Simulation summary

According to r2SCAN0, beta-SnS in Cmcm has a computed band gap of 1.46 eV. In the lab, SnS (Pnma) shows a band gap of 1.1 eV.

According to rVV10, trigonal VW₃S₄Te₄ in P3m1, #156 has a density of states N(E) averaged over approximately EF ± 0.4 eV of 0.498 states/eV per atom and a spin polarization near EF of -0.50 %.

According to LDA, tetragonal BaNi₃Si in P4/nmm, #129 (cell parameters taken from BaAu₃Si) has a net spin moment of 0.00 μ_B/atom.

According to PET-OMat-S (machine-learned potential), Y4As3Bi in Cmmm has a volume of 26.4 Å³/atom.

At the HSE06 level, trigonal In₂Al₄As₅Sb in P3m1, #156 (biaxially strained by +1% in the (0001) plane) shows a conduction-band effective mass of 0.11 m_e.

At the r2SCANh level, Ba2MgUO6 in Fm-3m (+3% biaxial strain in the (111) plane, other dimensions held) shows a computed band gap of 3.28 eV.

According to PET-OMAD-S (machine-learned potential), rhombohedral Pb₂Zn₂STe₃ in R3m, #160 has a formation enthalpy of -0.25 eV per atom.

At the N12 level, tetragonal MgFe₂Pd₉ in I4/mmm, #139 (ordered, space group I4/mmm, 56% unlike pairs) shows a computed band gap of 0.00 eV.

According to PBEsol, tetragonal Pb₄MgS₃Se₂ in I4mm, #107 (+3% shear, axes [100] and [001]) has a conduction-band effective mass of 0.24 m_e.

According to rev-vdW-DF2, trigonal ZrSn₂S₆ in P3̄1m, #162 has a lowest ω_opt(Γ) (< 0 if imaginary) of -45.72 1/cm.

According to PBEsol, tetragonal GaIn₂AlN₄ in P4/mmm, #123 has a density of states N(E) averaged over approximately EF ± 0.2 eV of 0.105 states/eV per atom.

At the N12 level, cubic In₂MnZnF₆ in Fm3̄m, #225 (-3% [110] uniaxial strain) shows a computed band gap of 1.80 eV.

At the PET-OMat-S (machine-learned potential) level, tetragonal V₆MoFe in P4/mmm, #123 (biaxially strained by +0.8% in the (001) plane) shows a strain energy per atom of 1.725 meV/atom and a mean in-plane stress (negative in compression) of 2.589 GPa.

At the HSE06 level, hexagonal CsAcSe₂ in P6₃/mmc, #194 shows a crystallographic density Dx of 5.551 g cm⁻³, a ⟨dNN⟩ of 3.272 Å, a unit-cell parameter a of 4.614 Å, a lattice constant c of 16.80 Å and an average nearest-neighbor distance at the 3-coordinate Se site of 3.134 Å.

At the PBEsol level, tetragonal MnAlPb in P4/nmm, #129 (cell parameters taken from MnAlGe) shows a net spin moment of 0.54 μ_B/atom.

At the MACE-MPA-0 (machine-learned potential) level, tetragonal BeCdGe₂As₄ in I4̄, #82 shows a Voigt–Reuss–Hill shear modulus of 25.63 GPa, an isotropic Young's modulus in the Voigt–Reuss–Hill (VRH) scheme of 67.74 GPa, a stiffness matrix element C11 of 86.31 GPa, a stiffness matrix element C12 of 52.46 GPa, a stiffness matrix element C13 of 50.97 GPa and a stiffness matrix element C33 of 88.40 GPa.

According to PET-OMAD-S (machine-learned potential), trigonal Li₂V₂Se₃S in P3m1, #156 has a bulk modulus B0 of 75 GPa.

At the rVV10 level, monoclinic C₁₀H₈N₂S₂ in P2₁/c, #14 (P = 4.5 GPa) shows a volume of 8.8 Å³/atom. In experiments on C10H8N2S2 (P21/c) at ambient pressure, the volume is 10.94 Å³/atom (153 K, diffraction).

At the DD-r2SCANH level, monoclinic ScNaV₂O₇ in C2, #5 (cell parameters taken from ScAgV₂O₇) shows a computed band gap of 5.73 eV.

According to PBEsol, rhombohedral Pd₃Te₈ in R3̄, #148 (P = 2 GPa) has a density of states N(E) averaged over approximately EF ± 0.4 eV of 0.487 states/eV per atom.

At the HSE06 level, MoCo4Al5 in P4/mmm (-2.4% biaxial strain in the (001) plane) shows a density of states N(E) averaged over approximately EF ± 0.2 eV of 0.328 states/eV per atom and a mean in-plane stress (negative in compression) of -3.740 GPa.

According to PET-MAD-S 1.6 (machine-learned potential), orthorhombic Sc₅PTe₄ in Immm, #71 has a lowest ω_opt(Γ) (< 0 if imaginary) of 49.46 1/cm.

According to PBEsol, tetragonal FeTi₂Ga₂ in P4/mbm, #127 has a density of states N(E) averaged over approximately EF ± 0.2 eV of 0.619 states/eV per atom, a spin polarization near EF of 1.31 %, a max. atomic spin moment ms of 1.581 μ_B, a MCA energy (positive for easy-axis anisotropy) of 0.005 meV/atom, a magnetocrystalline anisotropy energy per unit volume (positive values favor an easy axis) of 0.060 MJ/m³ and an orbital magnetic moment of the most magnetic element of 0.046 μ_B.

At the PBEsol level, trigonal YTiTaO₆ (yttrium titanium tantalum oxide) in P3̄1c, #163 shows a mean high-frequency relative permittivity of 5.127, a directionally averaged long-wavelength refractive index of 2.264 and a linear birefringence (e-ray index minus o-ray index) of -0.306.

According to AM05, CoPtRu6Si8 in Pm has a net spin moment of 0.03 μ_B/atom.

According to AM05, orthorhombic TiOF₂ (titanyl fluoride) in Cmmm, #65 (cell parameters taken from NbOF₂) has a computed band gap of 1.76 eV. Measurements on unstrained TiOF2 (cubic, Pm-3m) find a band gap of 2.97 eV (powder, UV-Vis diffuse reflectance).

According to r2SCAN, CaAu2Si2 in I4/mmm has a volume of 18.9 Å³/atom. Experimentally, it has a volume of 18.70 Å³/atom (diffraction).

At the HSE06 level, tetragonal U₄Te₃O₄ in I4/mmm, #139 (+3% [001] uniaxial strain) shows a max. atomic spin moment ms of 1.941 μ_B.

According to PET-MAD-S 1.6 (machine-learned potential), tetragonal Sr₂Zn₄GeSi₃ in P4̄m2, #115 has a lowest ω_opt(Γ) (< 0 if imaginary) of 45.11 1/cm.

According to r2SCAN, BaBi4O6Br2 in I4/mmm has a density of states N(E) averaged over approximately EF ± 0.4 eV of 0.155 states/eV per atom.

At the r2SCAN level, Al6GaP4As3 in R3m (+1.6% biaxial strain in the (0001) plane, other dimensions held) shows a computed band gap of 1.52 eV.

According to vdW-DF2, COSe in R3m has a stiffness matrix element C33 of 37.22 GPa, a stiffness matrix element C44 of 2.43 GPa and an isotropic Poisson ratio (VRH) of 0.282.